Simulation summary

With RPBE, we obtain for Ca3In3CdPb (space group R-3m) a theoretical band-gap energy of 0.0 eV.
Measurements on InAs (F-43m) find a volume of 27.79 Å³/atom (diffraction). Calculations on wurtzite indium(III) arsenide (space group P63mc) with BLYP yield a volume of 32 Å^3/atom.
With DFT (r2SCAN), we obtain for ZrNb5N6 (space group Cmmm) a volume of 11 Å^3/atom.
With SevenNet-0 (machine-learned potential), we obtain for GdScFe4 (space group F-43m) a Voigt–Reuss–Hill shear modulus of 30.59 GPa, a polycrystalline Young's modulus (Hill) of 82.07 GPa, a c11 of 117.7 GPa, a c12 of 70.51 GPa, a c44 of 36.42 GPa and a ν (Hill average) of 0.341.
Calculations on ordered AlP0.25Sb0.75 (space group Cmmm) with DFT-PBEsol yield a formation energy from the elements of 0.1 eV per atom.
Calculations on ordered WSe1.5Te0.5 (space group P3m1) (-3% uniaxial strain along [11-20], other dimensions held) with optB88-vdW yield a mh* (harmonic average over directions) of 1.090 m0, an energy relative to the unstrained structure of 11.56 meV per atom and an axial stress under uniaxial loading (tensile positive) of -5.645 GPa.
With GFN1-xTB (tight binding), we obtain for R8 germanium (-0.75% biaxial strain in the (11-20) plane) an electronic density of states near the Fermi level (within about 0.2 eV) of 0.092 states/eV per atom, an energy relative to the unstrained structure of 0.873 meV per atom and a half-trace of the in-plane stress tensor (compression negative) of -0.843 GPa.
Calculations on Sn4Ge3Si5 (space group Cm) with SevenNet-l3i5 (machine-learned potential) yield a volume of 27 Å^3/atom.
Calculations on ScInGaN3 (space group Cm) (+0.8% biaxial strain in the (100) plane) with DFT-PBEsol yield a lattice constant a of 12.16 Å, a length of lattice vector b of 3.420 Å, a length of lattice vector c of 8.137 Å, a calculated density of 5.490 g/cm³, a mean distance to the closest neighbouring atom of 2.030 Å and a min. Ga–1NN distance of 1.942 Å.
With DFT (LDA), we obtain for Fe3PtPd4 (space group P4/mmm) an electronic density of states near the Fermi level (within about 0.2 eV) of 0.907 states/eV per atom, a DOS spin polarization near EF of -51.60 % and a maximum spin magnetic moment on a single atom of 2.957 Bohr magnetons.
With DFT (r2SCAN), we obtain for Ru9Pt (space group P-6m2) a lattice constant a of 2.711 Å, a length of lattice vector c of 21.49 Å, a calculated density of 13.40 g/cm³, a mean distance to the closest neighbouring atom of 2.627 Å, a min. Ru–1NN distance of 2.591 Å and a d_max from Ru to its first coordination shell of 2.776 Å.
With PET-OMAD-S (machine-learned potential), we obtain for Ruddlesden-Popper Ba2ZrS4 (-1% biaxial strain in the (001) plane) (remark: without LO-TO splitting) a maximum zone-center phonon frequency (no LO-TO splitting) of 392 cm⁻¹.
Calculations on CaMg3H8 (space group Immm) (at 3 GPa) with GLLB-SC yield a mh* (harmonic average over directions) of 1.075 m0.
Calculations on BaSnZr2O6 (space group Pmm2) with DFT-PBEsol yield a formation energy from the elements of -2.9 eV per atom.
Calculations on Ga3NPAs (space group Cm) with MACE-MPA-0 (machine-learned potential) yield a bulk modulus K of 73 GPa.
With DFT-PBE, we obtain for a 2D form of ReSSe (on the lattice of WSSe) a net magnetization of 0.2 μB/atom.